{"formula": "Nb3Au", "sg": "Pm-3n", "xc": "PBEsol", "density of states within about 0.2 eV of the Fermi level [states/eV per atom]": 1.432, "shear modulus (Hill average) [GPa]": 69.50, "Young's modulus (Hill average) [GPa]": 187.0, "elastic constant C11 [GPa]": 371.5, "elastic constant C12 [GPa]": 117.1, "elastic constant C44 [GPa]": 45.25}
{"formula": "RuPt7", "sg": "Fm-3m", "xc": "revTPSS", "density of states within about 0.2 eV of the Fermi level [states/eV per atom]": 1.572}
{"formula": "Hf3Rh2Cu", "sg": "P4/mmm", "xc": "MS-PBEl", "density of states within about 0.2 eV of the Fermi level [states/eV per atom]": 0.715}
{"formula": "TlGe2Sb", "sg": "I-42d", "xc": "PBEsol", "density of states within about 0.2 eV of the Fermi level [states/eV per atom]": 0.118, "shear modulus (Hill average) [GPa]": 20.54, "Young's modulus (Hill average) [GPa]": 53.29, "elastic constant C11 [GPa]": 62.09, "elastic constant C12 [GPa]": 34.87, "elastic constant C13 [GPa]": 34.51}
{"formula": "V3W5", "sg": "Im-3m", "case": "+1.5% biaxial strain in the (110) plane, other dimensions held", "xc": "r2SCAN", "density of states within about 0.2 eV of the Fermi level [states/eV per atom]": 0.592, "energy relative to the unstrained cell [meV/atom]": 12.65, "mean in-plane stress, positive in tension [GPa]": 8.670}
{"formula": "MoSi2-type Cr2Al", "case": "+1.6% biaxial strain in the (110) plane", "xc": "PBEsol", "density of states within about 0.2 eV of the Fermi level [states/eV per atom]": 0.864, "mean Fermi velocity [10⁵ m/s]": 2.705, "energy relative to the unstrained cell [meV/atom]": 7.417, "mean in-plane stress, positive in tension [GPa]": 5.902}
{"formula": "body-centered cubic niobium", "case": "+0.75% uniaxial strain along [001]", "xc": "BLYP", "density of states within about 0.2 eV of the Fermi level [states/eV per atom]": 1.695, "mean Fermi velocity [10⁵ m/s]": 5.119, "Drude plasma energy (mean over directions) [eV]": 8.852, "Drude plasma energy (in the basal plane) [eV]": 8.880, "Drude plasma energy (along c) [eV]": 8.798, "resistivity times mean free path, ρλ (mean over directions) [10⁻¹⁶ Ω m²]": 4.002, "lab value": "unstrained Nb (Im-3m): plasma energy 7.91 eV (from infrared Drude fit, optical), plasma energy 7.21 eV (from infrared Drude fit, optical), product of resistivity and mean free path 3.72 10⁻¹⁶ Ω m² (the material constant of Mayadas et al.)"}
{"formula": "V3IrPt2", "sg": "C2/m", "xc": "PBEsol", "density of states within about 0.2 eV of the Fermi level [states/eV per atom]": 0.736, "shear modulus (Hill average) [GPa]": 154.9, "Young's modulus (Hill average) [GPa]": 392.8, "Poisson's ratio (Hill average)": 0.268, "longitudinal speed of sound in a polycrystal [km/s]": 5.723, "transverse speed of sound in a polycrystal [km/s]": 3.224}
{"formula": "MoIrGe", "sg": "F-43m", "case": "on the lattice of TiIrGe", "xc": "PBEsol+SOC", "density of states within about 0.2 eV of the Fermi level [states/eV per atom]": 0.798, "mean Fermi velocity [10⁵ m/s]": 3.410}
{"formula": "HfRhPtMg", "sg": "I-4m2", "xc": "HSE06", "density of states within about 0.2 eV of the Fermi level [states/eV per atom]": 0.224, "mean Fermi velocity [10⁵ m/s]": 8.601}
{"formula": "ZrAgZnIn", "sg": "P4mm", "xc": "r2SCAN", "density of states within about 0.2 eV of the Fermi level [states/eV per atom]": 0.447, "mean Fermi velocity [10⁵ m/s]": 5.549}
{"formula": "Ru2Rh", "sg": "P6_3/mmc", "xc": "PBEsol", "density of states within about 0.2 eV of the Fermi level [states/eV per atom]": 0.966, "Drude plasma energy (mean over directions) [eV]": 7.872, "Drude plasma energy (in the basal plane) [eV]": 8.039, "Drude plasma energy (along c) [eV]": 7.528, "resistivity times mean free path, ρλ (mean over directions) [10⁻¹⁶ Ω m²]": 4.814, "resistivity times mean free path, ρλ (in the basal plane) [10⁻¹⁶ Ω m²]": 4.673}
{"formula": "germanium selenide (GeSe)", "sg": "I4/mmm", "case": "at 2 GPa", "xc": "optB88-vdW", "density of states within about 0.2 eV of the Fermi level [states/eV per atom]": 0.141}
{"formula": "Nb3Si5As", "sg": "C2", "case": "on the lattice of Nb3Ge5As", "xc": "LDA", "density of states within about 0.2 eV of the Fermi level [states/eV per atom]": 0.338}
{"formula": "WMo8", "sg": "I4/mmm", "case": "+3.6% biaxial strain in the (100) plane", "xc": "r2SCAN+SOC", "density of states within about 0.2 eV of the Fermi level [states/eV per atom]": 0.581}
{"formula": "Ta3W2", "sg": "I4/mmm", "case": "on the lattice of Ta3Nb2", "xc": "LDA+SOC", "density of states within about 0.2 eV of the Fermi level [states/eV per atom]": 0.942}
{"formula": "In3NAs2", "sg": "P3m1", "case": "+2% biaxial strain in the (10-10) plane", "xc": "r2SCAN", "density of states within about 0.2 eV of the Fermi level [states/eV per atom]": 0.112, "energy relative to the unstrained cell [meV/atom]": 6.539, "mean in-plane stress, positive in tension [GPa]": 2.223}
{"formula": "IrCu2Al", "sg": "I4/mmm", "case": "on the lattice of NiCu2Al", "xc": "HSE06", "density of states within about 0.2 eV of the Fermi level [states/eV per atom]": 0.340, "mean Fermi velocity [10⁵ m/s]": 7.610}
{"formula": "TiW", "sg": "P4/nmm", "xc": "rSCAN", "density of states within about 0.2 eV of the Fermi level [states/eV per atom]": 1.348, "mean Fermi velocity [10⁵ m/s]": 3.307}
{"formula": "Ti3Mn", "sg": "Immm", "case": "at 3 GPa", "xc": "r2SCAN", "density of states within about 0.2 eV of the Fermi level [states/eV per atom]": 0.717, "mean Fermi velocity [10⁵ m/s]": 3.105}
{"formula": "HfPd5Zn", "sg": "P4/mmm", "xc": "PBEsol", "density of states within about 0.2 eV of the Fermi level [states/eV per atom]": 0.543, "shear modulus (Hill average) [GPa]": 61.83, "Young's modulus (Hill average) [GPa]": 164.8, "elastic constant C11 [GPa]": 233.3, "elastic constant C12 [GPa]": 121.8, "elastic constant C13 [GPa]": 141.6}
{"formula": "Mg2PtCu", "sg": "Cmmm", "case": "on the lattice of Mg2PtPd", "xc": "WC", "density of states within about 0.2 eV of the Fermi level [states/eV per atom]": 0.335}
{"formula": "Ga3AsBi2", "sg": "I-4m2", "case": "on the lattice of Ga3AsSb2", "xc": "optB88-vdW", "density of states within about 0.2 eV of the Fermi level [states/eV per atom]": 0.071}
{"formula": "MoVSe4", "sg": "P-6m2", "case": "on the lattice of MoVS4", "xc": "PBEsol", "density of states within about 0.2 eV of the Fermi level [states/eV per atom]": 0.357, "spin polarisation near the Fermi level [%]": -9.20, "largest spin moment on one atom [μB]": 0.830}